Computed values

When Cs2RbScBr6 in Fm-3m is calculated with r2SCAN, the calculated band-gap energy is 3.75 eV. When Sc2Ni6B in Fm-3m is calculated with r2SCAN, the calculated band-gap energy is 0.00 eV. When Zr2W3B14 in P-6m2, No. 187 is calculated with r2SCAN, the calculated band-gap energy is 0.00 eV. When TaBr4F in I4/m, No. 87 is calculated with GW (G₀W₀@r2SCAN), the calculated band-gap energy is 3.74 eV. When MnF3 in I4/m, No. 87 is calculated with r2SCAN+U, the calculated band-gap energy is 0.36 eV. We ran DD-r2SCANH with spin-orbit coupling on BaSr3S4 in Pm-3m, No. 221 and found that its calculated band-gap energy is 4.06 eV. When MgRuSn4 in I4/mcm is calculated with r2SCAN, the calculated band-gap energy is 0.00 eV. We ran r2SCAN on Li7Si2O6(AsO4) in Pmn2_1, No. 31 and found that its calculated band-gap energy is 5.47 eV. When KC9 in R-3m is calculated with r2SCAN, the calculated band-gap energy is 0.00 eV. We ran r2SCAN+rVV10 on Mg3MnO4 in Pmn2_1, No. 31 and found that its calculated band-gap energy is 1.52 eV. We ran HSE06+D3 on Bi2ZnTiO6 in P4mm and found that its calculated band-gap energy is 2.98 eV. We ran HSE06 on Na3AuS2 in R-3c, No. 167 and found that its calculated band-gap energy is 3.41 eV. We ran r2SCAN on Sr2BiRuO6 in C2/m, No. 12 and found that its calculated band-gap energy is 0.69 eV. When KGaSn2S6 in P1, No. 1 is calculated with HSE06, the calculated band-gap energy is 3.01 eV. We ran HSE06 on NaBi3O4Cl2 in Amm2, No. 38 and found that its calculated band-gap energy is 3.53 eV. Measurements on NaBi3O4Cl2 (alloy, I4/mmm) find a band gap of 3.04 eV (UV-vis diffuse reflectance). When Ta3TeI4Br3 in P3m1, No. 156 is calculated with HSE06, the calculated band-gap energy is 1.44 eV. We ran PBE on Cs4CdSb2 in R-3m, No. 166 and found that its calculated band-gap energy is 0.71 eV. We ran r2SCAN on HgTiTe2 in P-3m1, No. 164 and found that its calculated band-gap energy is 0.00 eV. We ran HSE06 on Sr2ZrTiSe6 in P21/m and found that its calculated band-gap energy is 0.48 eV. We ran r2SCAN+U on MnO(OH) in Pc, No. 7 and found that its calculated band-gap energy is 0.05 eV. When InPaF6 in I4, No. 79 is calculated with HSE06, the calculated band-gap energy is 2.46 eV. When LuHfSbO6 in P2/c, No. 13 is calculated with r2SCANh, the calculated band-gap energy is 4.88 eV. When RbAuO(O2) in C2/c is calculated with r2SCAN, the calculated band-gap energy is 1.89 eV. We ran DD-r2SCANH with spin-orbit coupling on LiCuTiBr6 in P1 and found that its calculated band-gap energy is 1.85 eV. When TlIO3 in R3m, No. 160 is calculated with r2SCANh, the calculated band-gap energy is 3.88 eV. When LaBeAl in P-6m2 is calculated with r2SCAN, the calculated band-gap energy is 0.00 eV. When BeF2 in I-4m2, No. 119 is calculated with HSE06, the calculated band-gap energy is 10.11 eV. When RhPd3Zn4 in Im-3m, No. 229 is calculated with r2SCAN, the calculated band-gap energy is 0.00 eV. We ran DD-r2SCANH with spin-orbit coupling on Cs2TlBiF6 in Fm-3m, No. 225 and found that its calculated band-gap energy is 4.46 eV. When CsRbSn2O3 in R-3m, No. 166 (start: HSE06) is calculated with GW (G₀W₀@HSE06), the calculated band-gap energy is 2.67 eV. We ran HSE06 on RhAsS in Pca2_1, No. 29 and found that its calculated band-gap energy is 1.86 eV. As measured, RhAsS (phase not stated) has a band gap of 1.2 eV. We ran GW (G₀W₀@r2SCAN) on Cs2PtAs2 in Cmcm, No. 63 (start: r²SCAN) and found that its calculated band-gap energy is 1.25 eV.